Calculated properties

ZnSe [P3m1, no. 156] | DFT-PBEsol (remark: without LO-TO splitting) | highest-frequency Γ mode without LO–TO splitting 244 cm^-1; vs experiment: ZnSe (zinc blende, F-43m): highest zone-centre phonon = 205 cm⁻¹ (powder, 300 K, Raman scattering)
In4ZnSb4S [R3m, no. 160] | r2SCAN+D4+SOC (remark: doubtful: it includes the strain energy of another functional's geometry) | E_f -0.3 eV/atom
MgCaSeS [Amm2, no. 38], -1.2% uniaxial strain along [010] | vdW-DF-cx | computed direct band gap 2.664 eV
Mg2GeO4 [Imma, no. 74], at 12 GPa | hybrid DFT (HSE06) | computed E_gap 5.2 eV; vs experiment: Mg2GeO4 (spinel, Fd-3m): optical gap = 5.1 eV (film, spectroscopic ellipsometry)
GaRh3 [P63/mmc, no. 194] | r2SCAN+SOC | volume 14 A^3/atom
Hf2S [P63/mmc, no. 194] | DFT (r2SCAN) | lowest zone-centre optic mode frequency (negative when imaginary) 78.99 cm^-1
Pb5C2Ge2Sn [R3m, no. 160] | DFT (r2SCAN) | electronic density of states near the Fermi level (within about 0.2 eV) 0.374 states/eV per atom
Mg3LiGe8 [R-3m, no. 166] | DFT-PBEsol | compression modulus 54 GPa
NiPdSi2 [Pmc21, no. 26] | hybrid DFT (HSE06) | E_f -0.6 eV/atom
Sr2PoS [P4/mmm, no. 123] | DFT-PBEsol | frequency of the highest optical mode at Γ in the computed cell 164.1 cm^-1 | ΔE_mix vs. Fm-3m SrPo and Fm-3m SrS 147.7 meV per atom
SnSrS2 [Cm, no. 8] | DFT (LDA) | harmonic mean of the directional hole effective masses 0.167 m_e
LaPbS2F [P4/nmm, no. 129], on the lattice of BaLaS2F | PET-MAD-S 1.6 (machine-learned potential) | lowest zone-centre optic mode frequency (negative when imaginary) -60.69 cm^-1
SnGaPdLa [R3m, no. 160], on the lattice of LaPdGaAl | HISS | computed E_gap 0.0 eV
Hg2Mg2Se3S [Pm, no. 6] | hybrid DFT (HSE06) | frequency of the highest optical mode at Γ in the computed cell 332.2 cm^-1 | ΔE_mix vs. Pmn21 MgHgSe2 and Pmn21 MgHgS2 14.94 meV per atom
ideal β-cristobalite GaPO4 | DFT-PBEsol | E_f -2.1 eV/atom; vs experiment: GaPO4 (trigonal, P3121): formation enthalpy = -1413 kJ/mol
MoTi2Al [Fm-3m] | DFT (r2SCAN) | mass density 5.715 g cm⁻³ | ⟨dNN⟩ 2.743 Å | a-axis lattice constant 6.334 Å | average of the 8 shortest interatomic distances from the Ti site 2.743 Å
TlFrI2 [R-3m, no. 166] | DFT (r2SCAN) | a-axis lattice constant 5.267 Å | unit cell dimension c 26.16 Å | mass density 5.401 g cm⁻³ | ⟨dNN⟩ 3.666 Å | average nearest-neighbor distance around I (CN = 6) 3.748 Å
rhombohedral AlLaO3 | r2SCAN+D4 | volume 11 A^3/atom; vs experiment: volume = 11.05 Å³/atom (diffraction)
Ru6ZrHf2Sc3 [Immm, no. 71] | PET-OMat-S (machine-learned potential) | E_f -0.7 eV/atom
Cd2Pb4S3Se3 [C2/m, no. 12] | DFT-PBEsol | E_f -0.5 eV/atom
Nb2HfN3 [P-6m2, no. 187] | HSE12s | electronic density of states near the Fermi level (within about 0.4 eV) 0.228 states/eV per atom
cubic BAs [F-43m] | DFT-PBEsol | frequency of the highest optical mode at Γ in the computed cell 692.6 cm^-1
Sn2Ru2LaSr [P4mm, no. 99] | DFT-PBEsol | ρλ figure of merit for basal-plane transport 22.11 10⁻¹⁶ Ω m² | ρλ figure of merit for c-axis transport 25.27 10⁻¹⁶ Ω m² | Poisson's ratio νH in the Hill approximation 0.296 | polycrystalline longitudinal sound velocity 3.683 km s⁻¹ | vt (polycrystal) 1.983 km s⁻¹ | elastic-constant Debye temperature TD 225.6 K
Cu2Hf [P6/mmm, no. 191] | N12 | lowest zone-centre optic mode frequency (negative when imaginary) 132.3 cm^-1
AlGaN2 [Pmmn, no. 59], +1.5% shear strain between [010] and [001] | DFT (r2SCAN) (remark: without LO-TO splitting) | highest-frequency Γ mode without LO–TO splitting 707 cm^-1
BaSr2CoSi2O8 [P-3m1] | DFT (r2SCAN) | computed E_gap 1.4 eV
InNb3 [P4/mmm, no. 123] | DFT-PBEsol | electronic density of states near the Fermi level (within about 0.4 eV) 0.648 states/eV per atom
Cd2GeSiAs4 [I-4, no. 82], at 6 GPa | DFT (LDA) | computed direct band gap 0.716 eV
AuCs2I [P4/mmm, no. 123] | SevenNet-l3i5 (machine-learned potential) | E_f -1.0 eV/atom
AlTi4C2Se [P-6m2, no. 187] | r2SCAN+SOC | E_f -1.0 eV/atom
SnCdPbTe3 [P3m1, no. 156] | hybrid DFT (HSE06) | single-crystal elastic constant C44 12.86 GPa | Poisson's ratio νH in the Hill approximation 0.346 | polycrystalline longitudinal sound velocity 2.962 km s⁻¹ | vt (polycrystal) 1.436 km s⁻¹ | elastic-constant Debye temperature TD 152.1 K
Ge2AsP [I41md] | mBEEF | electronic density of states near the Fermi level (within about 0.4 eV) 0.231 states/eV per atom